Computed values

## Ni3O4 in Fd-3m, at 8 GPa
PBEsol results
volume: 8.9 Å³ per atom

## Ga8Se5S3 in P3m1
PBE+D3(BJ) results
formation energy: -0.62 eV per atom

## Sr6SnPbO2 in Fm-3m
PBE results
volume: 28.0 Å³ per atom

## platinum dialuminide in I4/mmm, -1% (001) biaxial strain
EAM (force field) results
energy relative to the unstrained cell: 1.207 meV/atom
mean in-plane stress, positive in tension: -1.214 GPa

## BaPbH6 in R-3m, under 16 GPa
PBEsol results
change in volume: -23.43 %

## cadmium gallate in R3m
GFN1-xTB (tight binding) results
remark: doubtful: the cell is unstable against strain in DFT
shear modulus (Hill average): 11.54 GPa
Young's modulus (Hill average): 32.20 GPa
elastic constant C11: 112.2 GPa
elastic constant C12: 75.76 GPa
elastic constant C13: 26.73 GPa
elastic constant C33: 49.67 GPa

## ScAl5N6 in R3
SevenNet-l3i5 (machine-learned potential) results
volume: 11.2 Å³ per atom

## TaIrCoAl in P4mm
SevenNet-0 (machine-learned potential) results
formation energy: -0.64 eV per atom

## beta-silicon carbide, uniaxial strain ∥ [001]: -1.5%, transverse dimensions constant
PBE+D3(BJ) results
lowest optical phonon at the zone centre (negative if imaginary): 806.6 cm⁻¹

## SrPb in Cmcm
SCAN results
density of states within about 0.2 eV of the Fermi level: 0.406 states/eV per atom
mean Fermi velocity: 5.063 10⁵ m/s

## TaSnSe3Te in P3m1
rVV10 results
formation energy: -0.33 eV per atom

## NiCu2Zn in P4/mmm
SevenNet-l3i5 (machine-learned potential) results
volume: 11.9 Å³ per atom
measured: volume 12.01 Å³/atom (diffraction)